Computed values

| crystal | space group | case | functional | remark | result | experimental value |
|---|---|---|---|---|---|---|
| Au1 Br1 S2 | C222_1, #20 | - | PET-OMat-S+D3(BJ) (machine-learned potential) | - | min. optical phonon freq. at Γ (imag. as negative) 44.01 cm^-1 | - |
| Br6 Ge1 K2 Pb1 | R3, #146 | at 6 GPa | DFT (LDA) | - | min. optical phonon freq. at Γ (imag. as negative) 36.59 cm^-1 | - |
| Al6 As5 Sb1 | C222, #21 | at 3 GPa | PET-OMAD-S+D3(BJ) (machine-learned potential) | - | Tr(κ_L)/3 at 300 K 27.74 W/mK; average lattice thermal conductivity of the isotopically pure crystal at 300 K 27.93 W/mK | - |
| Cd3 Pb1 Se4 | Pm-3m, #221 | - | PET-OMat-S (machine-learned potential) | doubtful: the cell and its end members may not have kept one structure | mixing enthalpy with respect to Fm-3m PbSe and Fm-3m CdSe 37.21 meV/atom | - |
| Ac1 Cs1 Se2 | P6_3/mmc, #194 | - | DFT-PBEsol | - | computed energy gap 2.35 eV | - |
| Mo1 Ni3 | Pmmm, #47 | - | DFT-HSE06 | - | DOS near E_F (about ±0.2 eV) 0.536 states/eV per atom; average v_F 5.026 10⁵ m/s | - |
| Al1 Ga4 In2 Sb7 | Imm2, #44 | - | DFT-r2SCAN | - | direction-averaged hole mass m_h (harmonic mean) 0.071 mₑ | - |
| SnGe5Se5Te | P3m1 | - | DFT-PBEsol | - | min. optical phonon freq. at Γ (imag. as negative) 36.55 cm^-1 | - |
| C1 N1 Ru1 Ti1 | Pmm2, #25 | - | MACE-MPA-0 (machine-learned potential) | without LO-TO splitting | highest phonon wavenumber at q = 0 (without LO–TO splitting) 475 cm^-1 | - |
| Ga1 In1 Lu1 | P-6m2, #187 | - | DFT-r2SCAN | - | DOS near E_F (about ±0.2 eV) 0.363 states/eV per atom; average v_F 7.116 10⁵ m/s | - |
| C1 N3 Ti1 V3 | Pm-3m, #221 | - | HSEsol | - | computed energy gap 0.00 eV | - |
| LaYPdZn | F-43m | - | SOGGA | - | computed energy gap 0.00 eV | - |
| C1 Ta1 Zr1 | P3m1, #156 | at the lattice parameters of HfZrC | DFT-PBEsol | - | in-plane ρλ product 8.579 10⁻¹⁶ Ω m²; c-axis resistivity–mean free path product 8.242 10⁻¹⁶ Ω m² | - |
| SrRh2As2 | P3221 | - | PET-MAD-S 1.6 (machine-learned potential) | - | atomic volume 20.7 Å³/atom | - |
| WSTe | F-43m | on the lattice of SnSTe | DFT-r2SCAN | - | DOS near E_F (about ±0.4 eV) 0.828 states/eV per atom | - |
| Cl1 K2 O1 Rb1 | P4/mbm, #127 | - | SevenNet-l3i5 (machine-learned potential) | - | atomic volume 29.5 Å³/atom | - |
| Ag2 Be1 Ge1 Se4 | I-4, #82 | - | r²SCAN+rVV10 | - | atomic volume 22.6 Å³/atom | - |
| Ag2 Se1 | Pnma, #62 | - | PET-OMAD-S (machine-learned potential) | without LO-TO splitting | highest phonon wavenumber at q = 0 (without LO–TO splitting) 170 cm^-1 | - |
| Zn2Ge | Fm-3m | on the lattice of Zn2Si | DFT-HSE06 | - | DOS near E_F (about ±0.2 eV) 0.148 states/eV per atom | - |
| K2Pd2PtTe4 | C2/m | - | PET-OMAD-S (machine-learned potential) | - | formation energy -0.54 eV atom⁻¹ | - |
| B1 In4 Sb5 | Imm2, #44 | - | DFT-r2SCAN | - | formation energy -0.02 eV atom⁻¹ | - |
| Bi2 O1 S2 | P4/nmm, #129 | - | HSEsol | - | computed energy gap 1.32 eV | band gap = 0.99 eV (tetragonal layered, CeOBiS2 type, powder, diffuse reflectance) |
| Ca1 O2 S1 Si1 | P4mm, #99 | - | SevenNet-l3i5 (machine-learned potential) | - | formation energy -2.16 eV atom⁻¹ | - |
| Ge1 Mo2 | I4/mmm, #139 | - | DFT-HSE06 | - | computed energy gap 0.00 eV | - |